DFT results

## Nb3S3Te2Se, sheet
DFT-LDA results
remark: doubtful: the average over energy may be far from the value at the Fermi level itself, and can even change the other way
average DOS within approximately ±0.4 eV of the Fermi level: 0.743 states/eV per atom

## CoSi2 (space group R-3m), Al substituting for Co, under -2.25% of biaxial strain in the (111) plane, 1 in 8
GGA-PBEsol results
lattice parameter a: 3.672 Å
lattice constant c: 9.607 Å
avg. dopant–NN distance (8 neighbors): 2.456 Å
ΔV/V (per-atom volumes): 2.281 %

## rock-salt TiC (space group Fm-3m), Ta substituting for Ti, 1 in 16
r2SCAN meta-GGA results
substitution energy: 0.06 eV

## orthorhombic GeSi3O8 (space group Cmmm), Si_Ge^× center, 48-atom supercell
HSE06 hybrid DFT results
theoretical widest gap in the density of states around EF: 5.667 eV
theoretical highest occupied to lowest unoccupied eigenvalue gap: 5.667 eV

## 1T-TaS2, sheet, 4 layers thick
DFT-LDA results
average DOS within approximately ±0.2 eV of the Fermi level: 0.466 states/eV per atom

## monoclinic In3GaSe4 (space group Pm), sheet, 1L
optB88-vdW results
cleaving energy: 0.32 J m⁻²

## LuZrSb (space group I4/mmm), (100) surface, 6.4 Å film
GGA-PBE results
average nearest-neighbour interatomic distance: 3.039 Å
slab thickness d between the centres of the outermost atoms: 4.373 Å
minimum atomic pair distance r_min: 2.977 Å

## PtPdSi2 (space group Pmc21)
MACE-MPA-0 (machine-learned potential) results
bulk modulus: 166 GPa

## rock-salt SnTe (space group Fm-3m), Sn_Te^× center, 32-atom supercell, Sn-rich conditions
GGA-PBEsol results
remark: doubtful
energy of formation: 0.48 eV

## hexagonal TaNbN2 (space group P-6m2)
PET-OMAD-S (machine-learned potential) results
Hill shear modulus: 193.5 GPa
E_Hill: 479.6 GPa
single-crystal elastic constant C11: 539.1 GPa
single-crystal elastic constant C12: 177.5 GPa
single-crystal elastic constant C13: 159.9 GPa
single-crystal elastic constant C33: 695.8 GPa

## InGaS2 (space group R3m)
PET-MAD-S 1.6 (machine-learned potential) results
remark: doubtful: it includes the strain energy of another functional's geometry
ΔHf: -0.73 eV atom⁻¹

## trigonal ZrMo2O8 (space group P-3m1), sheet, 1L
PET-MAD-S 1.6+D3(BJ) (machine-learned potential) results
cleaving energy: 0.50 J m⁻²

## wurtzite GaN, V_N^× center, 36-atom supercell
GGA-PBE results
remark: doubtful
total spin magnetic moment of the cell: 0.414 μ_B
maximum spin magnetic moment on a single atom: 0.012 μ_B

## antifluorite Na2S
GGA-PBE results
remark: doubtful: it includes the strain energy of another functional's geometry
ΔHf: -1.08 eV atom⁻¹
measured: formation enthalpy -372 kJ/mol (cubic, 298 K)

## cubic CaB6(110) (space group Pm-3m), film 14.7 angstroms in thickness
rSCAN results
remark: doubtful: it includes the strain energy of another functional's geometry
γ_surf: 3.14 J m⁻²

## trigonal GeSi2C2Sn (space group P3m1)
GGA-PBE results
lattice parameter a: 3.524 Å
lattice constant c: 8.818 Å
D_calc: 4.756 g/cc
average nearest-neighbour interatomic distance: 2.003 Å
minimum atomic pair distance r_min: 1.868 Å

## L11 PtPd(11-20), film 9.6 angstroms in thickness
revPBE results
average DOS within approximately ±0.2 eV of the Fermi level: 1.835 states/eV per atom

## trigonal In2Ga3AlSb6 (space group P3m1), V_In^× center (site 2 of 2), 36-atom simulation cell, with respect to the elemental phases
GGA-PBE results
energy of formation: 1.75 eV

## oP10-FeB4(010), film 10.5 angstroms in thickness
GGA-PBEsol results
remark: doubtful
work function φ: 5.84 eV

## tetragonal Sr2HfZrO6(100) (space group I4/m), film 8.6 angstroms in thickness
PW91 results
ionization energy: 5.58 eV

## trigonal InGaSb2(11-20) (space group P3m1), film 6.8 angstroms in thickness
GGA-PBE results
electron affinity: 4.33 eV

## Al2CTe (space group R3m)
GGA-PBEsol results
mean atomic volume: 19.0 Å3/atom

## orthorhombic NbMo2Al (space group Ama2), Ti_Nb center, dopant: Ti, 25%
GGA-PBEsol results
average DOS within approximately ±0.4 eV of the Fermi level: 0.716 states/eV per atom

## trigonal CaCd2Sb2 (space group P-3m1)
GGA-PBEsol results
lattice parameter a: 4.626 Å
lattice constant c: 7.480 Å
D_calc: 6.091 g/cc
average nearest-neighbour interatomic distance: 2.923 Å
minimum atomic pair distance r_min: 2.853 Å
measured: a = 4.649, c = 7.597 Å (diffraction)

## monoclinic LaYTaNbO8 (space group C2)
MACE-MPA-0 (machine-learned potential) results
Hill shear modulus: 56.41 GPa
E_Hill: 147.9 GPa
maximum phonon frequency at Γ (simulation cell): 770.9 cm⁻¹
alloy formation enthalpy from the C2 parent compounds LaYNb2O8 and LaYTa2O8: 1.448 meV atom⁻¹
νH: 0.311
polycrystalline P-wave velocity: 5.634 km s⁻¹

## tetragonal PtCu(110) (space group P4mm), film 5.8 angstroms in thickness
DFT-LDA results
work function φ: 5.66 eV

## monoclinic ZrSnS4 (space group P2/m), sheet, 2 layers thick
rev-vdW-DF2 results
remark: doubtful: the gap is so narrow that the bands may be crossed or inverted
theoretical bandgap energy: 0.10 eV

## monoclinic Hf3TaS3Se5 (space group Pm)
vdW-DF-cx results
remark: doubtful
average DOS within approximately ±0.4 eV of the Fermi level: 0.255 states/eV per atom

## β-Ge3N4, O_N center (site 1 of 2), dopant: O, 12.5%
GGA-PBEsol results
lattice parameter a: 8.121 Å
lattice constant c: 3.145 Å
avg. dopant–NN distance (3 neighbors): 1.906 Å
ΔV/V (per-atom volumes): 3.235 %

## Rb2Se3 (space group Cmc21)
HSE06@PBE results
theoretical bandgap energy: 1.36 eV

## Ga4AlP5 (space group Imm2), (100) surface, 7.8 Å film
revPBE results
remark: doubtful: it includes the strain energy of another functional's geometry
γ_surf: 0.68 J m⁻²

## Sc2Pb4NbBiO12 (space group Pmm2)
GGA-PBEsol results
remark: doubtful: the cell and its end members may not have kept one structure
alloy formation enthalpy from the Amm2 parent compounds ScPb2NbO6 and ScPb2BiO6: 3.053 meV atom⁻¹